Task: estimate the r2SCAN+rVV10 result for AlAgRb2As2 (space group Ibam).
Answer: computed lowest direct bandgap 1.13 eV

Q: What does r2SCAN give for MgF2 (space group Pbcn)?
A: The computed lowest direct bandgap is 8.27 eV.
As measured, MgF2 (P42/mnm) has a band gap of 12.2 eV.

Q: What does r2SCAN+rVV10 give for PbLa2I8 (space group C2/m)?
A: The computed lowest direct bandgap is 2.34 eV and the computed electronic band gap E_g with SOC included is 2.04 eV.

Q: What does r2SCAN give for Zn3YN3 (space group P63/mmc)?
A: The computed lowest direct bandgap is 0.94 eV.

Task: estimate the r2SCAN+rVV10 result for C4H4O2N2 (space group P-1).
Answer: computed lowest direct bandgap 2.65 eV

Q: What does r2SCAN give for α-quartz SiO2 (space group P3221)?
A: The computed lowest direct bandgap is 6.88 eV.
In experiments on SiO2 (P42/mnm), the optical gap is 8.75 eV (single crystal, 290 K, optical absorption threshold).

Q: What does HSE06 give for a statistically disordered mixed crystal of PdSe1−xSx (x = 0.75) (space group P42/m)?
A: The computed lowest direct bandgap is 1.02 eV.

Q: What does r2SCAN+rVV10 give for AlLiCs2P2 (space group Ibam)?
A: The computed lowest direct bandgap is 1.95 eV.

Q: What does r2SCAN give for orthorhombic LaInO3 (space group Pnma)?
A: The computed lowest direct bandgap is 3.50 eV.

Task: estimate the r2SCAN+rVV10 result for InSb3S6 (space group Cmc21).
Answer: computed lowest direct bandgap 1.63 eV and computed electronic band gap E_g with SOC included 1.52 eV

Task: estimate the r2SCAN+rVV10 result for CH3N5OZn (space group Pbcm).
Answer: computed lowest direct bandgap 3.80 eV

Task: estimate the r2SCAN result for ZnCdGe2As4 (space group I-4).
Answer: computed lowest direct bandgap 0.32 eV

Task: estimate the r2SCAN result for Be2CaAs2 (space group P-3m1).
Answer: computed lowest direct bandgap 1.74 eV

Task: estimate the r2SCAN result for hexagonal La2O3.
Answer: computed lowest direct bandgap 4.35 eV
In experiments on La2O3 (C-form, Ia-3), the optical gap is 5.6 eV (film, onset of strong absorption, UV absorption edge).

Task: estimate the r2SCAN+rVV10 result for AuCuBr2Cl2 (space group C2/c).
Answer: computed lowest direct bandgap 0.38 eV and computed electronic band gap E_g with SOC included 0.27 eV

Q: What does r2SCAN give for FePS (space group P21/c)?
A: The computed lowest direct bandgap is 0.94 eV.